compound	space group	system	lab value	functional	remark	result
Pb3SnS4	P-1	C2/m order with 42% unlike pairs	-	HSE	-	a 4.193 Å; b-axis lattice constant 7.262 Å; c-axis length 7.264 Å; ρ 6.917 g/cm^3; average nearest-neighbor distance 2.939 Å
VPt	Pm-3m	on the lattice of TiPt	-	GGA-PBEsol	-	electronic density of states near the Fermi level (within about 0.2 eV) 1.823 states/eV per atom; average Fermi velocity 2.897 10⁵ m/s; DOS spin polarization near E_F 47.00 %; largest on-site spin moment 1.643 μ_B
Mo2O2ICl7	P1	at 1 GPa	-	HLE17	-	calculated E_g (direct) 0.551 eV
NaLiSn4Cl10	I422	at 4 GPa	-	r²SCAN	-	volumetric change -14.00 %
Ti4VGe3	I4/mcm	-1.2% uniaxial strain along [110]	-	GGA-PBEsol	-	volume per atom 14.9 A^3/atom
Ir3RuCu2	P4mm	-	-	SevenNet-l3i5 (machine-learned potential)	-	C44 111.3 GPa; VRH Poisson's ratio 0.324; longitudinal wave speed c_L in a polycrystal 4.212 km/s; transverse sound velocity v_t of the polycrystalline aggregate 2.151 km/s; Debye temperature from elastic constants 298.6 K
inverse Heusler Mn2CoGe	F-43m	+1.2% uniaxial strain along [110]	-	MACE-MPA-0 (machine-learned potential)	-	E(ε) − E(0) 1.147 meV atom⁻¹; axial stress under uniaxial loading (tensile positive) 2.581 GPa
C24H12Cl6	P-1	-	-	r2SCAN+D3(BJ)	doubtful: the cell isn't fully relaxed	electron band mass 2.35 m0
CdMg7S6Se2	P3m1	+3% (0001) biaxial strain	-	HSE06+BSE	-	589 nm refractive index with excitonic contributions included 2.303
InAl3PAs3	Pmm2	-0.8% uniaxial strain along [001]	-	r²SCAN	-	calculated band-gap energy 1.63 eV
KBiSe2	P4/mbm	keeping the KAuSe2 lattice	KBiSe2 (R-3m): optical gap 1.09 eV (at room temperature, by diffuse reflectance, on a powder)	HSE	-	calculated band-gap energy 0.00 eV
Ru3Al2B2	Cmmm	-	-	GGA-PBEsol	-	Debye temperature from elastic constants 553.3 K
HfSnS4	C2/m	-3% biaxial strain in the (100) plane	-	HSE06+D3	-	d_max from Sn to its first coordination shell 2.573 Å; strain component in the direction normal to (100) 1.560 %
WRu3O8	C2/m	at 5 GPa	-	GGA-PBEsol	-	electronic density of states near the Fermi level (within about 0.4 eV) 0.542 states/eV per atom
CoCu3	Cmcm	spiral magnetic structure, 90° turn angle	-	r²SCAN	-	electronic density of states near the Fermi level (within about 0.4 eV) 0.569 states/eV per atom; largest on-site spin moment 1.800 μ_B
Cs2KVBr6	Fm-3m	-	-	r²SCAN	-	volume per atom 36.1 A^3/atom
NbCo3NiAg	R3m	at a pressure of 2 GPa	-	r²SCAN	-	a 4.686 Å; c-axis length 11.95 Å; ρ 9.566 g/cm^3; average nearest-neighbor distance 2.477 Å; shortest Ni–neighbor distance in the first coordination shell 2.399 Å; d_max from Ni to its first coordination shell 2.416 Å
Ta2Ti3	C2/m	-	-	MACE-MPA-0 (machine-learned potential)	doubtful: it relaxed to a cell whose proportions differ from the given one's by over 8%	polycrystalline shear modulus in the Voigt-Reuss-Hill approximation 27.70 GPa; modulus of elasticity (Hill average) 77.62 GPa; VRH Poisson's ratio 0.401; longitudinal wave speed c_L in a polycrystal 4.193 km/s; transverse sound velocity v_t of the polycrystalline aggregate 1.703 km/s; Debye temperature from elastic constants 220.8 K
Pd2AuCuSn4	P-3m1	-	-	DFT-LDA	doubtful	electronic density of states near the Fermi level (within about 0.2 eV) 0.384 states/eV per atom
FePd4Ni4	I4/mmm	-	-	GGA-PBEsol	-	calculated band-gap energy 0.00 eV
InGeTe2	Fd-3m	-	-	PET-MAD-S 1.6 (machine-learned potential)	-	bulk modulus B_0 43 GPa
SiGe2N4	P2_1/m	-	-	GGA-PBEsol	-	electron band mass 0.34 m0
TiPt2Se5Te	Cm	-	-	LAK	-	calculated band-gap energy 0.34 eV
VWZn	P3m1	+1% (11-20) biaxial strain	-	SevenNet-0 (machine-learned potential)	-	E(ε) − E(0) 2.736 meV atom⁻¹; average in-plane stress (σ_xx + σ_yy)/2 (tensile > 0) 2.945 GPa
AsOF	Pnma	-	-	rev-vdW-DF2	-	ρ 4.192 g/cm^3; average nearest-neighbor distance 1.828 Å; a 8.361 Å; b-axis lattice constant 4.011 Å; shortest As nearest-neighbor distance 1.827 Å
In2AlN3	P3m1	-	-	GGA-PBEsol	-	harmonic mean of the directional hole effective masses 0.224 m0
SrMoS4	I4_1/amd	+1.5% (001) biaxial strain	-	GLLB-SC	-	electron band mass 0.74 m0
Pt5Ni7	Pmmm	-	-	r²SCAN	doubtful: it includes the strain energy of another functional's geometry	total energy with respect to the P2 structure 10.81 meV atom⁻¹
FrRbNaSb	P-3m1	-	-	GGA-PBEsol	doubtful: the gap is so narrow that the bands may be inverted	harmonic mean of the directional hole effective masses 0.813 m0
Ti4AlSn	P-6m2	-	-	SevenNet-0 (machine-learned potential)	-	C44 17.36 GPa; VRH Poisson's ratio 0.418; longitudinal wave speed c_L in a polycrystal 5.093 km/s; transverse sound velocity v_t of the polycrystalline aggregate 1.908 km/s; Debye temperature from elastic constants 248.0 K
ZrPt2In	P42/mmc	-	-	PET-OMAD-S (machine-learned potential)	-	formation enthalpy -0.72 eV/atom
AgMnBi	P4/nmm	-	-	PBEsol+DMFT	-	largest long-lived d-shell local moment in the paramagnetic state 4.576 μ_B; largest instantaneous d-electron local moment 4.627 μ_B